DFT results

formula	space group	case	theory	result	experiment
TaRuAl	I4mm	-	PET-MAD-S 1.6 (machine-learned potential)	bulk modulus 176 GPa	-
WVGe2Si2	Cm	-	r2SCAN	theoretical band gap 0.00 eV	-
MgLaSn	P6_3/mmc	-	optB88-vdW	density of states within about 0.2 eV of the Fermi level 0.589 states/eV per atom	-
ordered Mg0.5Cd0.25Zn0.25Te	Pmm2	-	MN12-SX	theoretical band gap 2.36 eV	-
Ag3Cu	P6_3/mmc	-	SOGGA	volume 15.2 Å³ per atom	-
Ta2NbWRu2	Cmmm	P = 15 GPa	r2SCAN	lattice constant a 4.392 Å; lattice constant b 13.31 Å; lattice constant c 3.131 Å; density 15.25 g/cm³; mean distance to the nearest neighbour 2.695 Å; shortest distance from Ta to its first shell of neighbours 2.694 Å	-
Na4Br2IClF4	Amm2	-	SevenNet-l3i5 (machine-learned potential)	lowest optical phonon at the zone centre (negative if imaginary) 38.44 cm⁻¹	-
L12 Ni3Sn	Pm-3m	+1.6% uniaxial strain along [001]	PET-OMAD-S (machine-learned potential)	energy relative to the unstrained cell 1.680 meV/atom; uniaxial stress, positive in tension 2.765 GPa	-
Hf2C	R-3m	-	PBEsol	density of states within about 0.2 eV of the Fermi level 0.549 states/eV per atom; mean Fermi velocity 3.910 10⁵ m/s; Drude plasma energy (mean over directions) 4.133 eV; Drude plasma energy (in the basal plane) 4.328 eV; Drude plasma energy (along c) 3.713 eV; resistivity times mean free path, ρλ (mean over directions) 13.67 10⁻¹⁶ Ω m²	-
ordered ZnS0.4Se0.2Te0.4	R3m	-	Stillinger-Weber (force field)	elastic constant C44 27.28 GPa; Poisson's ratio (Hill average) 0.335; longitudinal speed of sound in a polycrystal 5.324 km/s; transverse speed of sound in a polycrystal 2.652 km/s; elastic Debye temperature 307.4 K	-
Gd2La2O3N	Pm	-	SevenNet-l3i5 (machine-learned potential)	elastic Debye temperature 336.8 K	-
ZrTiCu4In2	P4/mmm	-	LDA	density of states within about 0.2 eV of the Fermi level 0.426 states/eV per atom	-
wolframite-type ZnWO4	-	uniaxially strained by -2% along [010]	PBEsol	volume 10.8 Å³ per atom	unstrained ZnWO4 (P2/c): volume = 11.03 Å³/atom (diffraction)
Pd4Ag	R-3m	-	EAM (force field)	volume 15.1 Å³ per atom	-
ZrNb3C2N2	P4/mmm	at the lattice parameters of TiNb3C2N2	rev-vdW-DF2	density of states within about 0.2 eV of the Fermi level 0.362 states/eV per atom	-
InGa4N3Sb2	R3m	-	PBEsol	density of states within about 0.2 eV of the Fermi level 0.274 states/eV per atom	-